Computed values

Crystal	Space group	System	Functional	Remark	Calculated band gap [eV]	lab value
rock-salt barium monoxide	Fm-3m	under 8 GPa	PBEsol	-	1.47	BaO (NaCl structure, Fm-3m) at ambient pressure: band gap = 3.98 eV (2 K, direct, at X)
antimony monohydride	Ama2	-	HSE06+D3(BJ)	-	0.00	-
B1 Ga1 N1 P1	Pmc21	uniaxial strain ε = -3.6% along [100]	HSEsol	-	1.06	-
Ga4AlP5	Imm2	on the lattice of Ga4AlAs5	r²SCAN0	-	2.87	-
NaLi2VS2Se2	Cmm2	-	vdW-DF2	-	1.45	-
C2 Li1 O2	C2/m	+2% (010) biaxial strain	HISS	-	4.24	-
Cu2 O3 Pb1	Cmmm	-	LDA	-	0.00	-
GaMoO4F	P4/nmm	-	evGW@r²SCAN	-	6.38	-
In2 N5 P1 Si2 Sr2	P1	-	LDA	-	1.44	-
Hg1 S2 Sn1	P3m1	uniaxial strain ε = +0.5% along [11-20]	B3LYP	-	1.16	-
CuHg2GaTe3S	Cm	+2.4% biaxial strain in the (001) plane	PBEsol	-	0.00	-
ordered Mo0.25W0.75	Immm	-2% (010) biaxial strain	HSEsol	-	0.00	-
GeS2	Ibam	-	r²SCAN+D3(BJ)	-	2.21	GeS2 (amorphous, glass): optical gap = 3.2 eV (approximate)
As1 Li1 O4 Zn1	I-4	fixed LiZnPO4 cell	r2SCAN	-	4.02	-
LiCuIn2Te4	I-42m	-	GW (G0W0@HSE06)	-	1.32	-
SrZnGa2O5	C2	-	GW (G0W0@r²SCAN)	-	3.70	-
Ba1 Pt2 Zn3	P6/mmm	-	r²SCAN+D3(BJ)	-	0.00	-
kotulskite (palladium monotelluride)	P63/mmc	uniaxial strain ε = +2.4% along [1-100]	HSE12	-	0.00	unstrained PdTe (P63/mmc): band gap = 0 eV (a metal, no gap)
Ba2 S6 W1 Zn1	Fm-3m	-	r2SCAN	doubtful: the gap is so narrow that the bands may be crossed or inverted	0.11	-
Cs1 Ga1 Ge1 S3 Se1	P1	-	r²SCANh	-	2.57	-
Cr1 Rh2	Immm	-	LDA	not the ground state; doubtful	0.00	-
Nb3N	P-6m2	on the lattice of Re3N	HISS	-	0.00	-
W2MoGeC4	P3m1	+1% biaxial strain in the (11-20) plane, other dimensions held	r2SCAN	-	0.00	-
tantala	C2/m	under 9 GPa	HSE06	-	3.66	Ta2O5 (phase not stated): band gap = 4.0 eV (n-type)